Compound & Space group & Case & Method & Remark & Result & experiment \\
\hline
rutile titanium dioxide & - & -3% biaxial strain parallel to (001) & DFT-PBE & - & ε$_⊥$ (normal to the (001) plane) 2.175 % & - \\
ordered In$_{0.25}$Ga$_{0.75}$Te$_{0.5}$Se$_{0.5}$ & P3m1 & -2.4% biaxial strain parallel to (0001) & vdW-DF-cx & - & strain energy 9.876 meV/atom; average in-plane stress (σ$_{xx}$ + σ$_{yy}$)/2 (tensile > 0) -2.385 GPa & - \\
alpha-NaS & P-62m & - & PET-OMat-S (machine-learned potential) & - & volume per atom 23 Å^3/atom & NaS (R-3m): volume 26.23 Å³/atom (diffraction) \\
ordered W$_{0.5}$Mo$_{0.5}$Se$_2$ & P$\bar{6}$m2 & under biaxial strain of +2% in the (0001) plane, other dimensions fixed & DFT (LDA) & - & theoretical lowest direct band-gap energy E$_{dir}$ 1.090 eV & unstrained W0.5Mo0.5Se2 (alloy, P63/mmc): smallest direct gap 1.6 eV (80 K, reflectance) \\
W3Mo3Co7 & R3m & - & PET-OMat-S (machine-learned potential) & - & C44 94.75 GPa; Poisson's ratio (Hill) 0.285; polycrystalline longitudinal elastic wave velocity v$_l$ 5.600 km s⁻¹; polycrystalline transverse sound velocity 3.071 km s⁻¹; Θ$_D$ (elastic) 436.4 K & - \\
ZrGeSi2O8 & C2 & -1.5% biaxial strain in the (100) plane & DFT-PBE & - & theoretical lowest direct band-gap energy E$_{dir}$ 4.539 eV & - \\
HfTaSi & Pnma & - & PET-OMat-S (machine-learned potential) & without LO-TO splitting & top zone-centre optical mode 390 1/cm & - \\
Mg$_6$SnZnSe$_8$ & C2/m & - & DFT-PBE & - & ΔE$_f$ -1.0 eV atom⁻¹ & - \\